Simulation summary

Formula; Space group; System; experiment; Method; Remark; Result
tetradymite-type Sb2SeTe2; -; -; band gap = 0.34 eV (296 K, optical transmission); HSEsol; -; calculated energy gap 0.24 eV
Ba2LiAg3In4; P-4m2; -; -; GGA-PBEsol; -; mean atomic volume 26.0 Å³/atom
C4H6O2S2; P-1; -; -; r²SCAN+D4; doubtful; hole effective mass mh* harmonically averaged over directions 5.770 m_0
Zr2HfO; C2; under 3 GPa; -; r2SCAN meta-GGA; -; mean atomic volume 17.3 Å³/atom
TiFe2Si; Fm-3m; on the lattice of TiFe2Ge; -; r2SCAN meta-GGA; -; net magnetization 0.00 μB per atom
PtSnTiSe6; Cm; -; -; rev-vdW-DF2; -; mean atomic volume 23.1 Å³/atom
Cu3Co; I4/mmm; -; -; r2SCAN meta-GGA; -; lowest zone-center optical phonon frequency (negative if imaginary) 183.5 cm^-1
Ni3Pt2Ru3Mn2; P4/mmm; -; -; r2SCAN meta-GGA; doubtful; mean atomic volume 13.2 Å³/atom
AuHfB4; P6/mmm; -; -; MACE-MPA-0 (machine-learned potential); doubtful: the cell is unstable against strain in DFT; "single-crystal elastic constant C11 399.7 GPa; single-crystal elastic constant C12 129.3 GPa; single-crystal elastic constant C13 130.1 GPa; single-crystal elastic constant C33 298.1 GPa; single-crystal elastic constant C44 -117.5 GPa"
MnPt2Pd8; C2/m; spins ferromagnetic; -; GGA-PBEsol; -; "unit-cell parameter a 13.95 Å; length of lattice vector b 3.881 Å; unit-cell edge length c 6.119 Å; theoretical density 13.48 g/cm^3; average distance from each atom to its closest neighbor 2.708 Å; β angle of the conventional unit cell 105.3 deg"
AlSiSbN4; R3; -; -; TM; -; hole effective mass mh* harmonically averaged over directions 1.677 m_0
iridium monoboride; Cmcm; -; -; GGA-PBEsol; -; density of states N(E) averaged over approximately EF ± 0.2 eV 0.117 states/eV per atom
Hf2OCl5; I4/mmm; +2% biaxial strain in the (001) plane; -; r2SCAN meta-GGA; doubtful; energy relative to the unstrained structure 9.638 meV atom⁻¹
ScYCS; P63mc; -; -; OFR2; -; mean atomic volume 16.9 Å³/atom
Al11Ti5; P4mm; uniaxial [110] strain of +1.2%; -; BEEF-vdW; -; "density of states N(E) averaged over approximately EF ± 0.4 eV 0.492 states/eV per atom; energy relative to the unstrained structure 1.350 meV atom⁻¹; σ_uniaxial (tensile > 0) 2.404 GPa"
C10H24Cu2N4O8; P-1; at 2 GPa; -; r²SCAN+D3(BJ); "not the ground state; doubtful: two programs disagree under rVV10"; "length of lattice vector b 8.006 Å; unit-cell edge length c 7.944 Å"
LaZnSn2; P21/m; -; -; r2SCAN meta-GGA; -; calculated energy gap 0.00 eV
BiAsTe3; P21/m; -; -; GGA-PBEsol; -; conduction-band effective mass 0.16 m_0
Ga4NAs2P; R3m; -; -; GFN1-xTB (tight binding); -; mean atomic volume 20.8 Å³/atom
BaCaNb2O6; P4/mmm; -; -; SevenNet-0 (machine-learned potential); without LO-TO splitting; ω_max(Γ) 658 cm^-1
SnGeSeTe; R3m; under biaxial strain of -2% in the (10-10) plane; -; HSE06 hybrid DFT; -; "unit-cell edge length c 21.33 Å; theoretical density 6.123 g/cm^3; average distance from each atom to its closest neighbor 2.810 Å; minimum first-shell distance around Te 2.814 Å; longest center-to-vertex distance in the Te coordination polyhedron 2.874 Å; out-of-plane strain ε⊥ for the (10-10) orientation 1.448 %"
Pt2Hf2SSe7; P3m1; -; -; r²SCAN+rVV10; doubtful: the gap is so narrow that the bands may be crossed or inverted; calculated smallest valence-to-conduction band gap at the same k-point 0.886 eV
CrW3C2N2; P3m1; -; -; r2SCAN meta-GGA; -; K0 384 GPa
RhMnHf2; P4/mmm; -; -; GGA-PBEsol; -; heat of formation -0.61 eV per atom
Ga8N3As4Sb; P3m1; -; -; r2SCAN meta-GGA; -; "unit-cell parameter a 3.750 Å; unit-cell edge length c 24.93 Å; theoretical density 5.585 g/cm^3; average distance from each atom to its closest neighbor 2.190 Å"
rutile tantalum(IV) oxide; -; uniaxial [100] strain of +0.75%; TaO2 (P42/mnm): band gap = 0.3 eV (film, spectroscopic ellipsometry); LAK; -; calculated energy gap 0.00 eV
BiSn2Au4Sb; F222; -; -; r2SCAN meta-GGA; -; density of states N(E) averaged over approximately EF ± 0.4 eV 0.432 states/eV per atom
VFeNi4; Cmmm; -; -; GGA-PBEsol; doubtful; "polycrystalline longitudinal elastic wave velocity vl 6.427 km s⁻¹; transverse elastic wave velocity in the polycrystal 3.479 km s⁻¹; Debye temperature from elastic wave velocities 525.1 K"
chalcopyrite zinc germanium diarsenide; I-42d; -; formation enthalpy = -73.2 kJ/mol; r2SCAN meta-GGA; -; heat of formation -0.23 eV per atom
C3H5N9; P-1; -2% biaxial strain in the (001) plane; -; HSE06+D3; -; "calculated smallest valence-to-conduction band gap at the same k-point 4.798 eV; energy relative to the unstrained structure 1.536 meV atom⁻¹; mean in-plane stress (negative in compression) -1.024 GPa"
Nb4MoSi3C8; P3m1; -0.8% biaxial strain in the (0001) plane; -; r2SCAN meta-GGA; -; out-of-plane strain ε⊥ for the (0001) orientation 0.523 %
Ga4Al3As7; R3; -; -; GFN1-xTB (tight binding); -; lowest zone-center optical phonon frequency (negative if imaginary) 66.99 cm^-1